Calculated properties

fcc cobalt by MACE-MPA-0 (machine-learned potential) -> volume 11 Å^3/atom; vs experiment: volume 11.13 Å³/atom (diffraction)
tetragonal La3Ti2AlO9 (P4/mmm) by MACE-MPA-0 (machine-learned potential) -> volume 12 Å^3/atom